Q: What does HISS give for ordered HfSb0.5As0.25P0.25(11-20) (space group P-3m1) (5.7 Å thin film)?
A: The DOS near E_F (about ±0.2 eV) is 0.234 states/eV per atom.

Task: estimate the DFT-PBEsol result for ZrAg3KSe4 (space group P-43m).
Answer: theoretical E_g 1.11 eV

Q: What does DFT-PBEsol give for Ga-site Cd (CdGa) in GaAuSc (space group P-6m2) (1 out of 12)?
A: The DOS near E_F (about ±0.4 eV) is 0.532 states/eV per atom.

Task: estimate the HSE06+D3(BJ) result for Bi2Te2S (space group C2/m).
Answer: cell volume per atom 29.5 A^3/atom
Experimentally, Bi2Te2S (R-3m) has a volume of 32.29 Å³/atom (diffraction).

Q: What does DFT (LDA) give for a neutral vacancy on the Zr sublattice (VZr) (20-fold site) in Al2CuZr (space group C2/m) (36-atom host supercell)?
A: The DOS near E_F (about ±0.4 eV) is 0.377 states/eV per atom.

Q: What does DFT (LDA) give for ordered Ga0.4Al0.6As0.2Sb0.8(010) (space group Cm) (4.3 Å thin film)?
A: The theoretical E_g is 1.43 eV.

Q: What does DFT-r2SCAN give for AlPdPtMg(110) (space group F-43m) (4.4 Å thin film)?
A: The average nearest-neighbor distance ⟨d_NN⟩ is 2.582 Å, the extent of the slab's atomic coordinates along the surface normal is 2.756 Å and the minimum interatomic distance is 2.527 Å.

Q: What does DFT-HSE06 give for a neutral Sr vacancy (site 1 of 2) in Sr6SeTe5 (space group C2/m) (36-atom cell) (remark: doubtful: the moment doesn't fit the electron count, so bands are partly filled on this k-mesh)?
A: The theoretical max. energy gap near E_F is 2.409 eV, the theoretical energy of the lowest unoccupied state relative to the highest occupied state is 0.000 eV, the net spin magnetization integrated over the cell is 1.609 Bohr magnetons and the largest atomic spin magnetic moment is 0.275 Bohr magnetons.

Task: estimate the DFT-HSE06 result for the (110) surface of Rb3TaSe2Po2 (space group Fmm2) (17.0 Å film).
Answer: specific surface energy 0.14 J/m^2

Task: estimate the PBEsol+SOC result for a neutral Rh interstitial in half-Heusler HfRhAs (space group F-43m) (24-atom cell).
Answer: theoretical energy of the lowest unoccupied state relative to the highest occupied state 0.000 eV

Task: estimate the DFT-PBEsol result for La4SbSe2S (space group Imma).
Answer: DOS near E_F (about ±0.4 eV) 0.514 states/eV per atom, Voigt–Reuss–Hill shear modulus 37.32 GPa, aggregate Young's modulus Y (VRH) 95.71 GPa, Hill-averaged Poisson ratio 0.282, longitudinal sound velocity v_l (polycrystalline) 4.389 km/s and aggregate shear-wave velocity V_S 2.418 km/s

Q: What does MACE-MPA-0 (machine-learned potential) give for GaInTe3(001) (space group P21/c) (22.1 Å thin film)?
A: The specific surface energy is 0.22 J/m^2.

Task: estimate the DFT-r2SCAN result for La2NBi(100) (space group P4/nmm) (7.2 Å thin film).
Answer: average nearest-neighbor distance ⟨d_NN⟩ 2.586 Å, extent of the slab's atomic coordinates along the surface normal 4.881 Å and minimum interatomic distance 2.154 Å

Task: estimate the rVV10 result for a two-dimensional (2D) nanosheet of ZrBrCl (space group R3m) (3-layer-thick film).
Answer: theoretical minimum vertical band gap 0.782 eV

Q: What does PBE0@PBE give for HgCd2S3(11-20) (space group P3m1) (8.3 Å thin film)?
A: The theoretical minimum vertical band gap is 2.859 eV.

Q: What does BEEF-vdW give for Ti-site Zn (ZnTi) (3-fold site) in Ti8C5 (space group R-3m) (1 out of 16) (remark: doubtful: it includes the strain energy of another functional's geometry)?
A: The substitution energy E_sub is 2.00 eV.